Simulation summary

trigonal As₄MnNi₄O₂₆Re₂Te [P3, No. 143] by r2SCAN+U+rVV10 (remark: the magnetic order is undecided) => largest atomic moment 2.50 μB, magnetisation 0.08 T, lead of parallel spins over the best other order -4.8 meV per magnetic atom
tetragonal B₄Cu₂O₇ [I4₁cd, No. 110], element: Cu, temperature: 600, vacancies: 0 by PET-MAD corrected by r2SCAN+U, by classical dynamics (remark: an upper limit) => log tracer diffusion coefficient of Cu (or its upper limit) at 600 K in the perfect crystal -7.61 log₁₀ of cm²/s, log10 of Cu's ionic conductivity (or its upper limit) at 600 K in the perfect crystal, in dynamics under a potential corrected by DFT -2.94 S/cm
tetragonal MnIr₃PtGa₃ intermetallic [I4₁/amd, No. 141] by r2SCAN meta-GGA => volume 14.1 Å³ per atom
triclinic Sr₈ScV₃O₁₆ (strontium scandium vanadium oxide) [P-1, No. 2] by r2SCAN+U => formation energy -3.10 eV per atom
rhombohedral Tl₄CdO₃ (thallium cadmium oxide) [R-3m, No. 166] by r2SCAN meta-GGA => shear modulus 13 GPa, Young's modulus 33 GPa
trigonal CaI₃Mg₂Sb [P-3m1, No. 164] by r2SCAN meta-GGA => volume 35.8 Å³ per atom
LuInS2 [R-3m], (0001) surface by r2SCAN+rVV10 => ionization energy 4.76 eV
monoclinic B₂O₅Th [P2₁/c, No. 14] by HSE06 hybrid DFT => volume 10.0 Å³ per atom; vs measured: B2O5Th (C2/c): volume = 12.59 Å³/atom (diffraction)
monoclinic ordered Li₄Ba₁.₅Ca₁.₅Si₂N₆ [P2, No. 3] by r2SCAN+U ΔSCF, scaled to measurement => estimated energy of Ce³⁺'s lowest 4f-5d absorption 2.11 eV
orthorhombic Rb₂ThO₃ (rubidium thorium oxide) [Immm, No. 71] by HSE06 hybrid DFT => calculated least direct gap 4.04 eV
rhombohedral Ti₂Cd₂B₃ (titanium cadmium boride) [R-3m, No. 166], (0001) surface by r2SCAN meta-GGA (remark: on (0001), next to Cd) => energy of H2's fragments side by side in r2SCAN 1.00 eV
tetragonal LiHg₂InTe₄ (lithium mercury indium telluride) [I-42m, No. 121], (001) surface by r2SCAN+rVV10 => surface energy 0.24 J/m²
monoclinic Cs₈I₈MoO₄₈Sn₇ [C2, No. 5] by r2SCAN meta-GGA => magnetic moment 0.00 μB per atom
monoclinic FeMnSi₂Te₂ [C2/m, No. 12] by r2SCAN meta-GGA => volume 19.7 Å³ per atom
tetragonal Nb₂MoSb (niobium molybdenum antimonide) [P4₂/mmc, No. 131] by r2SCAN meta-GGA => formation energy -0.24 eV per atom
tetragonal Be₅Sb₂Te₄ [I4₁/amd, No. 141] by r2SCAN+rVV10 => bulk modulus 59 GPa
tetragonal FeCoB (iron cobalt boride) [P4/mbm, No. 127], (201) surface by r2SCAN meta-GGA => work function 4.43 eV
orthorhombic Lu₂Ti₆O₁₅ (lutetium titanium oxide) [Cmmm, No. 65] by HSE06 hybrid DFT => calculated band gap 2.74 eV
tetragonal BaF₂HLaO [P4/nmm, No. 129] by r2SCAN+rVV10 => formation energy -3.30 eV per atom
trigonal PtSn₄ intermetallic [P3₁21, No. 152], (01-12) surface by r2SCAN meta-GGA => surface energy 0.48 J/m²
orthorhombic LiMnO₄P [Cmcm, No. 63] by r2SCAN+U => formation energy -2.52 eV per atom
Mo2Be3Si [P4332] by r2SCAN meta-GGA => volume 10.9 Å³ per atom
monoclinic Sn₃Nb₄O₁₆ (tin niobium oxide) [C2, No. 5] by HSE06 hybrid DFT => formation energy -2.25 eV per atom
triclinic ordered Cs₂Li₂CuGaSe₂.₅S₁.₅ [P1, No. 1] by r2SCAN meta-GGA => bulk modulus 28 GPa
monoclinic AgGaCl₄ (silver gallium chloride) [P2₁/c, No. 14] by r2SCAN+rVV10 => magnetic moment 0.00 μB per atom
Ti6GeSi [P-4] by r2SCAN meta-GGA => volume 16.6 Å³ per atom
orthorhombic Ho₃Cu₃AlSi₂ (holmium copper aluminum silicide) [Amm2, No. 38], (010) surface by r2SCAN meta-GGA => work function 3.05 eV
triclinic Ba₃CrNb₃₂O₅₆ (barium chromium niobium oxide) [P1, No. 1] by r2SCAN meta-GGA => volume 12.5 Å³ per atom
tetragonal C₂HfN₄ [P4₂/mnm, No. 136], compare: mixture by GGA-PBEsol => volume in PBEsol 17.02 Å³ per atom, formation energy in PBEsol -0.517 eV per atom
trigonal YCu₂ScSe₄ (yttrium copper scandium selenide) [P3m1, No. 156] by HSE06 hybrid DFT => formation energy -1.38 eV per atom
NbMoN3 [Cmcm], (041) surface by GGA-PBEsol (remark: perhaps lowered by a distortion) => surface energy 1.24 J/m²
Ir3Sb2Te9 [Cmcm] by RPBE (remark: on (010)) => potential of zero charge in RPBE -0.71 V, double layer's capacitance in RPBE 14.6 μF/cm²